We ran r2SCAN+rVV10 on the manganese bromide MnBr2 (P-3m1) and found that its volume is 26.4 Å³/atom.
When the barium platinum germanide Ba2Pt2Ge (Fdd2) is calculated with PBE, the volume is 26.5 Å³/atom.
When the manganese iron cobalt antimonide Mn2FeCoSb4 (P2/m) is calculated with PBE, the volume is 18.5 Å³/atom.
When AlBO3 (C2/c) (spin-restricted) is calculated with PBE, the volume is 7.7 Å³/atom. Experimentally, AlBO3 (R-3c) has a volume of 7.91 Å³/atom (diffraction).
We ran r2SCAN on LaIr3Be2 intermetallic (P6/mmm) and found that its volume is 15.1 Å³/atom.
When MnBe3 intermetallic (Pm-3m) is calculated with LDA, the volume is 8.1 Å³/atom.
We ran r2SCAN+rVV10 on the lithium niobium nitride LiNbN2 (Fdd2) and found that its volume is 10.1 Å³/atom.
When the cesium selenide Cs2Se5 (P2_12_12_1) (spin-restricted) is calculated with r2SCAN+rVV10, the volume is 35.9 Å³/atom.
When the strontium titanium tantalum oxide Sr2TiTaO6 (P-1) is calculated with r2SCAN+U, the volume is 12.7 Å³/atom.
When UPtAs (P63/mmc) is calculated with r2SCAN, the volume is 21.1 Å³/atom.
We ran PBE on HfPtGa (P63/mmc) and found that its volume is 17.2 Å³/atom.
We ran r2SCAN on rocksalt ScSb (Fm-3m) and found that its volume is 25.4 Å³/atom. As measured, it has a volume of 25.14 Å³/atom (diffraction).
We ran r2SCAN on hexagonal CuS and found that its volume is 16.8 Å³/atom. When it is measured, the volume is 17.01 Å³/atom (diffraction).
We ran r2SCAN on Y12Cu5Ga2 intermetallic (Imm2) and found that its volume is 25.3 Å³/atom.
When EuCdSn (P63mc) is calculated with r2SCAN, the volume is 27.6 Å³/atom.
We ran r2SCAN on the strontium platinum indium hydride Sr2Pt2InH2 (C2/c) (spin-restricted) and found that its volume is 22.0 Å³/atom.
We ran r2SCAN+rVV10 on the barium lanthanum gallium telluride Ba2LaGaTe5 (Cmc2_1) and found that its volume is 36.7 Å³/atom.
We ran r2SCAN on the barium manganese oxide Ba8Mn2O9 (P-4m2) and found that its volume is 19.9 Å³/atom.
We ran r2SCAN on the rhodium germanide Rh7Ge (P-6m2) and found that its volume is 13.8 Å³/atom.
When the bismuth nickel manganese oxide Bi2Ni3Mn2O12 (R-3) is calculated with r2SCAN, the volume is 10.4 Å³/atom.
When C3H2N2Cl4 (Cm) is calculated with r2SCAN+D4, the volume is 17.7 Å³/atom.
We ran r2SCAN+rVV10 on the cesium thallium bismuth bromide CsTl2BiBr6 (P2_1/c) and found that its volume is 37.7 Å³/atom.
When AgCaPO4 (P3m1) is calculated with r2SCAN+rVV10, the volume is 12.8 Å³/atom.
When the magnesium cadmium telluride MgCdTe2 (Pmc2_1) is calculated with r2SCAN+rVV10, the volume is 34.0 Å³/atom.
When Be7Se2Br10 (C222) is calculated with PBE, the volume is 23.3 Å³/atom.
When AuRhTeBr2 (P2_1/m) is calculated with r2SCAN+rVV10, the volume is 27.0 Å³/atom.
When the rubidium rhenium oxide RbReO4 (I4_1/a) is calculated with PBE, the volume is 20.3 Å³/atom.
When RbUO3Cl (P2_1/m) is calculated with r2SCAN, the volume is 21.2 Å³/atom. Experiment gives RbUO3Cl (P21/m) a volume of 20.88 Å³/atom (296 K, diffraction).
We ran r2SCAN+rVV10 on Pb3HS3Br (Cm) and found that its volume is 26.2 Å³/atom.
When MoNCl (Pmmn) is calculated with r2SCAN+D4, the volume is 16.6 Å³/atom.
We ran r2SCAN+rVV10 on Ta2SeI6 (P-1) and found that its volume is 35.9 Å³/atom.
We ran PBE on CsPtTl intermetallic (F-43m) and found that its volume is 37.1 Å³/atom.